Calculated properties

Crystal; Symmetry; Case; observed; Method; Remark; Computed bandgap [eV]
trigonal BaMg₂Sb₂; #164; -; -; TPSSh; -; 1.4
cubic zinc peroxide (ZnO₂); #205; (001) biaxial strain, ε∥ = +3%, ε⊥ = 0; ZnO2 (Pa-3): band gap = 4.5 eV (nanostructure, optical measurement); HSE06; -; 4.2
triclinic Ag₄S₃O₃; #1; under biaxial strain of +1% in the (100) plane; -; HSE06; -; 0.8
trigonal Ga₂Al₄N₅P; #156; -; -; PBEsol; -; 0.0
rhombohedral ZnAl₂SiO₆; #146; -; -; DD-r2SCANH; -; 8.5
BP; P63/mmc; -; BP (F-43m): band gap = 2.0 eV (298 K); vdW-DF3-opt1; -; 0.6
monoclinic TiNbC; #8; -; -; HSE06; -; 0.0
rhombohedral Ba₂NF; #166; under biaxial strain of +1.6% in the (0001) plane; -; optB88-vdW; -; 0.9
trigonal MgCdZn₄Te₆; #156; -; -; DD-r2SCANH; -; 2.3
orthorhombic beryllium silicon nitride; #33; under biaxial strain of -1.6% in the (001) plane; -; GW (G0W0 from r2SCAN); doubtful: the result may have an error that comes from the set-up or the analysis; 6.7
cubic Mg₃CdS₄; #215; -1.5% strain applied along the [001] axis; -; HSEsol; -; 3.7
monoclinic Na₂LaBiTeS₃; #6; +0.5% strain applied along the [001] axis; -; PBEsol; -; 1.8